stannite Cu2CdGeSe4 in I-42m by HSE06 → volume 23 Å³ per atom
Sn<sub>15</sub>AlNi<sub>16</sub>O<sub>48</sub> in #146 by r2SCAN+U → volume 11 Å³ per atom
WSrN<sub>3</sub> in #15 by r2SCAN → volume 19 Å³ per atom
Y2MgTe4 in Fd-3m by r2SCAN → volume 35 Å³ per atom
Ag<sub>2</sub>Sc<sub>7</sub>Te<sub>2</sub> in #44 by r2SCAN+rVV10 → volume 23 Å³ per atom
ZrAuZn in P63/mmc by r2SCAN → volume 18 Å³ per atom
IrGe<sub>2</sub> in #225 by r2SCAN → volume 17 Å³ per atom
ZnCaBaP<sub>2</sub> in #36 by r2SCAN+rVV10 → volume 24 Å³ per atom
Zn<sub>3</sub>Pd<sub>2</sub>Ca<sub>3</sub> in #63 by r2SCAN → volume 22 Å³ per atom
KSn(SO4)F in P-1 by HSE06 → volume 18 Å³ per atom [experiment: volume = 16.49 Å³/atom (diffraction)]
Y<sub>2</sub>Si<sub>2</sub>O<sub>7</sub> in #227 by r2SCAN → volume 10 Å³ per atom [experiment: Y2Si2O7 (C2/m): volume = 12.91 Å³/atom (100 K, diffraction)]
AlZnBS<sub>4</sub> in #82 by r2SCAN+rVV10 → volume 18 Å³ per atom
VDyO<sub>4</sub> in #141 by r2SCAN → volume 13 Å³ per atom [experiment: volume = 13.42 Å³/atom (diffraction)]
RuB<sub>4</sub> in #59 by r2SCAN → volume 8 Å³ per atom
Pb4(CO3)Br6·H2O in P21/m by r2SCAN+rVV10 → volume 21 Å³ per atom
ScIn3S6 in I41/amd by r2SCAN → volume 24 Å³ per atom
Ti<sub>2</sub>RbOSe<sub>2</sub> in #123 by r2SCAN → volume 21 Å³ per atom
BiLuTe<sub>3</sub> in #166 by r2SCAN+rVV10 → volume 34 Å³ per atom
Zr<sub>15</sub>HfO<sub>32</sub> in #1 by r2SCAN → volume 12 Å³ per atom
GaIr<sub>2</sub> in #62 by r2SCANh → volume 14 Å³ per atom
Cu<sub>2</sub>Th in #191 by r2SCAN+rVV10 → volume 19 Å³ per atom [experiment: volume = 19.29 Å³/atom (diffraction)]
MoZr<sub>15</sub>O<sub>32</sub> in #1 by r2SCAN → volume 11 Å³ per atom
Zn3Se2S in Cc by r2SCAN+rVV10 → volume 21 Å³ per atom
bcc Cr, NSP calculation by r2SCAN → volume 11 Å³ per atom [experiment: Cr (Im-3m): volume = 11.99 Å³/atom (diffraction)]
Ga<sub>2</sub>BaO<sub>4</sub> in #59, NSP calculation by r2SCAN → volume 14 Å³ per atom
Ca2CoMoO6 in P21/c by r2SCAN+U → volume 12 Å³ per atom
MgSnF6 in R-3 by r2SCAN → volume 13 Å³ per atom
MoMn<sub>3</sub>Se<sub>6</sub> in #148 by r2SCAN → volume 21 Å³ per atom
Sr<sub>4</sub>As<sub>3</sub> in #55 by r2SCAN+rVV10 → volume 30 Å³ per atom [experiment: volume = 30.46 Å³/atom (diffraction)]
Tb₂NiSi in Amm2, orthorhombic by r2SCAN → volume 21 Å³ per atom
Ti<sub>4</sub>C<sub>3</sub>N in #221 by OFR2 → volume 10 Å³ per atom
Mo<sub>3</sub>WIn<sub>17</sub>O<sub>36</sub> in #1 by r2SCAN → volume 12 Å³ per atom